DFT results

PBEsol run on La₂Au₂GeIn (P3m1), +2% axial strain in the [11̄00] direction finished: atomic volume = 24.2 Å3/atom
HSE06 run on Y₂ScInN₄ (Cm) finished: calculated minimum direct energy gap = 2.349 eV
LDA run on GeSi₃C₃Sn (P3m1) finished: DOS within ~0.4 eV of E_F = 0.143 states/eV per atom
rigid-ion Morse (force field) run on Ba2SrTi3O9 (Cmmm), +0.5% biaxial strain in the (001) plane finished: strain energy E_s = 0.423 meV atom⁻¹, average in-plane stress (σ_xx + σ_yy)/2 (tensile > 0) = 1.084 GPa
PBEsol run on SnSSe, sheet (remark: without LO-TO splitting) finished: ω_max(Γ) = 341 1/cm
rev-vdW-DF2 run on Ge₂SnSe₂Te (Imm2), +3% [001]/[100] shear strain finished: calculated minimum direct energy gap = 0.399 eV
r2SCAN+rVV10 run on Sn₂WMoS₈ (Pmm2) finished: DOS within ~0.4 eV of E_F = 0.325 states/eV per atom
PW91 run on zinc-blende SiC, +3% axial strain in the [110] direction finished: orientationally averaged effective hole mass (harmonic average) = 0.489 m_e, strain energy E_s = 12.46 meV atom⁻¹, uniaxial stress (tension positive) = 12.48 GPa; vs experiment: unstrained SiC (3C, F-43m): hole mass 0.45 m_e
PBEsol run on SnS, sheet, using the SnSe cell parameters finished: mean nearest-neighbour (NN) spacing = 2.548 angstrom, thickness excluding van der Waals radii = 2.723 angstrom, mean distance between the sulfur site and the 5 closest atoms = 2.918 angstrom
r2SCAN run on Mg₃RhFeO₆ (C2/c) finished: magnetic moment = 0.00 μB per atom
r2SCAN+rVV10 run on Si (Ia-3) (remark: doubtful) finished: empirically estimated Vickers hardness = 11.04 GPa, polycrystalline P-wave velocity = 8.661 km/s, polycrystalline shear wave velocity = 5.350 km/s, θ_D^el = 667.1 K; vs experiment: Debye temperature 517 K (polycrystal, calorimetric, low-temperature heat capacity); Si (Fd-3m): Knoop hardness 1100 kgf/mm² (298 K), longitudinal speed of sound 9 km/s (293 K), transverse speed of sound 5420 m/s (average value)
r2SCAN run on ordered Hf₀.₅Ti₀.₅C (R3̄m), (0001) plane strained biaxially by -2.25%, remaining dimensions unchanged (remark: doubtful) finished: strain energy E_s = 23.97 meV atom⁻¹
vdW-DF-C09 run on TlHg₃ (Pm3̄m) (remark: doubtful) finished: average Fermi velocity = 13.80 10⁵ m/s
PBEsol run on W₄GaAlC₂ (P6̄m2), +0.5% axial strain in the [0001] direction finished: atomic volume = 13.1 Å3/atom
PET-OMAD-S (machine-learned potential) run on Hf3Si3N8 (P-6) (remark: without LO-TO splitting) finished: ω_max(Γ) = 955 1/cm
PBEsol run on LaTe (Fm3̄m), using the CeTe cell parameters (remark: without LO-TO splitting) finished: ω_max(Γ) = 178 1/cm